{"formula": "LiAsSe2", "sg": "No. 123", "xc": "DFT (r2SCAN)", "density [g/cm³]": 5.069, "mean distance to the nearest neighbour [Å]": 2.644, "lattice constant a [Å]": 3.854, "lattice constant c [Å]": 5.288, "shortest distance from Li to another atom [Å]": 2.644}
{"formula": "elpasolite Cs2LiLaCl6", "sg": "No. 225", "xc": "DFT (PBE)", "density [g/cm³]": 3.255, "mean distance to the nearest neighbour [Å]": 2.893, "lattice constant a [Å]": 10.84, "mean distance from the Li site to its 6 nearest neighbours [Å]": 2.641, "experimental value": "a = 10.724 Å (elpasolite (cubic K2NaAlF6 type), powder X-ray diffraction); Cs2LiLaCl6 (elpasolite, Fm-3m): density = 3.3 g/cm³ (single crystal, Ce-doped)"}
{"formula": "Nb3Tl", "sg": "No. 223", "xc": "DFT (PBEsol)", "density [g/cm³]": 10.92, "mean distance to the nearest neighbour [Å]": 2.716, "lattice constant a [Å]": 5.277, "mean distance from the Tl site to its 12 nearest neighbours [Å]": 2.950, "experimental value": "a = 5.297 Å (diffraction)"}
{"formula": "ordered Sc0.25Ga0.5Al0.25N", "sg": "No. 6", "xc": "DFT (LDA)", "density [g/cm³]": 4.806, "mean distance to the nearest neighbour [Å]": 1.915, "lattice constant a [Å]": 5.132, "lattice constant b [Å]": 3.214, "lattice constant c [Å]": 5.600, "β of the conventional cell [°]": 90.11}
{"formula": "PbTi2SnSe6", "sg": "No. 123", "xc": "DFT (PBEsol)", "density [g/cm³]": 6.233, "mean distance to the nearest neighbour [Å]": 2.660, "lattice constant a [Å]": 4.901, "lattice constant c [Å]": 9.930, "mean distance from the Se site to its 2 nearest neighbours [Å]": 2.461}
{"formula": "Sr2TaSnO6", "sg": "No. 123", "xc": "DFT (LDA)", "density [g/cm³]": 7.157, "mean distance to the nearest neighbour [Å]": 2.169, "lattice constant a [Å]": 5.737, "lattice constant c [Å]": 4.024, "mean distance from the Ta site to its 6 nearest neighbours [Å]": 1.996}
{"formula": "SbB2N3", "sg": "R-3c", "xc": "rev-vdW-DF2", "density [g/cm³]": 4.737, "mean distance to the nearest neighbour [Å]": 1.594, "lattice constant a [Å]": 4.996, "mean distance from the Sb site to its 3 nearest neighbours [Å]": 2.208}
{"formula": "PtCo2NiSi4", "sg": "No. 6", "xc": "DFT (PBEsol)", "density [g/cm³]": 8.112, "mean distance to the nearest neighbour [Å]": 2.284, "lattice constant a [Å]": 5.190, "lattice constant b [Å]": 3.290, "lattice constant c [Å]": 5.802, "β of the conventional cell [°]": 90.27}
{"formula": "CdZnV2O7", "sg": "No. 5", "xc": "DFT (LDA)", "density [g/cm³]": 4.825, "β of the conventional cell [°]": 102.7}
{"formula": "ordered PbHg1.5Zn1.5S4", "sg": "No. 156", "xc": "DFT (PBE)", "density [g/cm³]": 5.838, "mean distance to the nearest neighbour [Å]": 2.500, "lattice constant a [Å]": 4.083, "lattice constant c [Å]": 28.94, "mean distance from the Pb site to its 4 nearest neighbours [Å]": 2.848}
{"formula": "Pb2SnTiO6", "sg": "P4mm", "xc": "DFT (PBE)", "density [g/cm³]": 8.167, "mean distance to the nearest neighbour [Å]": 2.064, "lattice constant a [Å]": 5.665, "lattice constant c [Å]": 4.289, "shortest distance from Pb to another atom [Å]": 2.547}
{"formula": "Ir2NiSi6", "sg": "No. 71", "xc": "DFT (LDA)", "density [g/cm³]": 7.865, "mean distance to the nearest neighbour [Å]": 2.361, "lattice constant a [Å]": 3.915, "lattice constant b [Å]": 5.587, "lattice constant c [Å]": 11.81, "mean distance from the Ir site to its 8 nearest neighbours [Å]": 2.444}
{"formula": "Y2VCrO6", "sg": "No. 123", "xc": "DFT (PBE)", "density [g/cm³]": 5.576, "mean distance to the nearest neighbour [Å]": 2.060, "lattice constant a [Å]": 3.810, "lattice constant c [Å]": 7.731, "mean distance from the Y site to its 12 nearest neighbours [Å]": 2.707}
{"formula": "TiPdSi", "sg": "No. 22", "xc": "DFT (PBE)", "density [g/cm³]": 6.619, "mean distance to the nearest neighbour [Å]": 2.615, "lattice constant a [Å]": 4.886, "lattice constant b [Å]": 8.472, "lattice constant c [Å]": 8.842, "mean distance from the Pd site to its 10 nearest neighbours [Å]": 2.751}
{"formula": "BiTaSe4", "sg": "No. 65", "xc": "DFT (PBE)", "density [g/cm³]": 6.778, "mean distance to the nearest neighbour [Å]": 2.629, "lattice constant a [Å]": 9.358, "lattice constant b [Å]": 9.530, "lattice constant c [Å]": 3.878, "mean distance from the Se site to its first shell of neighbours [Å]": 2.590}
{"formula": "FeB", "sg": "No. 63", "xc": "DFT (PBEsol)", "density [g/cm³]": 7.061, "mean distance to the nearest neighbour [Å]": 1.967, "lattice constant a [Å]": 2.861, "lattice constant b [Å]": 7.430, "lattice constant c [Å]": 2.950, "mean distance from the Fe site to its 7 nearest neighbours [Å]": 2.126, "experimental value": "a = 2.951, b = 7.564, c = 2.953 Å (powder, X-ray diffraction, on the paper's own axes); FeB (orthorhombic, Pnma): density = 6.73 g/cm³"}
{"formula": "HfGeSi2O8", "sg": "No. 35", "xc": "DFT (PBEsol)", "density [g/cm³]": 6.443, "mean distance to the nearest neighbour [Å]": 1.821, "lattice constant a [Å]": 6.128, "lattice constant b [Å]": 6.322, "lattice constant c [Å]": 5.791, "mean distance from the Hf site to its 6 nearest neighbours [Å]": 2.028}
{"formula": "LTO La2NiO4", "xc": "DFT (PBE)", "remark": "not the ground state", "density [g/cm³]": 6.925, "mean distance to the nearest neighbour [Å]": 2.170, "lattice constant a [Å]": 5.406, "lattice constant b [Å]": 12.71, "lattice constant c [Å]": 5.593, "mean distance from the Ni site to its 4 nearest neighbours [Å]": 1.951, "experimental value": "a = 5.45, b = 12.512, c = 5.527 Å (diffraction, on the paper's own axes); La2NiO4 (Fmmm): density = 7.02 g/cm³ (powder, 298 K, from literature cell parameters, X-ray density)"}
{"formula": "Cs2PtAuF6", "sg": "No. 225", "xc": "DFT (PBE)", "density [g/cm³]": 6.529, "mean distance to the nearest neighbour [Å]": 2.349, "lattice constant a [Å]": 9.226, "mean distance from the Pt site to its 6 nearest neighbours [Å]": 2.055}
{"formula": "Pb2TiMnO6", "sg": "P4/mmm", "xc": "DFT (LDA)", "density [g/cm³]": 9.017, "mean distance to the nearest neighbour [Å]": 2.051, "lattice constant a [Å]": 3.849, "lattice constant c [Å]": 7.624, "mean distance from the Pb site to its 12 nearest neighbours [Å]": 2.713}
{"formula": "Mn2Co5Ni", "sg": "No. 123", "xc": "DFT (PBEsol)", "remark": "doubtful", "density [g/cm³]": 9.524, "mean distance to the nearest neighbour [Å]": 2.399, "lattice constant a [Å]": 2.421, "lattice constant c [Å]": 13.78, "mean distance from the Mn site to its 12 nearest neighbours [Å]": 2.410}
{"formula": "LaBiSc2O6", "sg": "R32", "xc": "DFT (PBEsol)", "density [g/cm³]": 6.828, "mean distance to the nearest neighbour [Å]": 2.127, "lattice constant a [Å]": 5.726, "lattice constant c [Å]": 13.71, "mean distance from the Sc site to its 6 nearest neighbours [Å]": 2.081}
{"formula": "AuGaCl4", "sg": "No. 12", "case": "under an applied pressure of 2 GPa", "xc": "PBE+D3(BJ)", "density [g/cm³]": 5.099, "change in volume [%]": -5.407}
{"formula": "Li3Bi", "sg": "P63/mmc", "xc": "DFT (PBE)", "density [g/cm³]": 4.515, "mean distance to the nearest neighbour [Å]": 2.764, "lattice constant a [Å]": 4.789, "lattice constant c [Å]": 8.510, "mean distance from the Bi site to its 11 nearest neighbours [Å]": 2.962, "experimental value": "Li3Bi (cubic, Fm-3m): density = 4.98 g/cm³"}